First-principles data

1. zircon lutetium vanadate, uniaxial [001] strain of -1.2%: HSE06 hybrid DFT computed band gap 4.52 eV [experimental value: LuVO4 (I41/amd): optical gap = 3.76 eV (at an unstated temperature, by optical absorption, on a single crystal)]
2. Na2ThP2 (space group P-3m1): r2SCAN meta-GGA low-frequency dielectric constant 20.2
3. Ta2VCo2Ni (space group C2/m): optPBE-vdW computed band gap 0.00 eV
4. AlS (space group P63/mmc), on the lattice of GaS: HSE06+D3 lowest zone-center optical phonon frequency (negative if imaginary) 23.46 cm^-1
5. scandium monogermanide (ScGe) (space group P21/m): LDA (VWN) near-Fermi-level density of states (DOS, window half-width ≈ 0.4 eV) 0.537 states/eV per atom
6. VRuO4 (space group Cmmm), cell parameters taken from TaRuO4: r2SCAN meta-GGA (remark: without LO-TO splitting) highest Γ-point phonon frequency 570 cm^-1
7. Zn3GaN4 (space group P-43m): HSE06 hybrid DFT cell volume per atom 11.8 Å³/atom
8. ordered InAl0.5Ga0.5NSb (space group Pm): DFT (PBEsol) lowest zone-center optical phonon frequency (negative if imaginary) 34.38 cm^-1
9. Mg3Zn2Sn (space group P4/mmm): r2SCAN meta-GGA E_f -0.06 eV atom⁻¹
10. ordered Sn0.5Ge0.5O2 (space group I-4m2), (001) biaxial strain, ε = -2.4%: DFT (PBEsol) computed band gap 1.30 eV
11. ZnIn2SnN4 (space group I-4), shear strain of +2.25% between the [100] and [001] directions: r2SCAN meta-GGA mean nearest-neighbour distance 2.083 Å, minimum first-shell coordination distance d_min of Zn 2.050 Å, maximum first-shell bond length around zinc 2.066 Å
12. niobium(IV) sulfide (NbS2) (space group P63/mmc): HSE06+D3(BJ) cell volume per atom 17.6 Å³/atom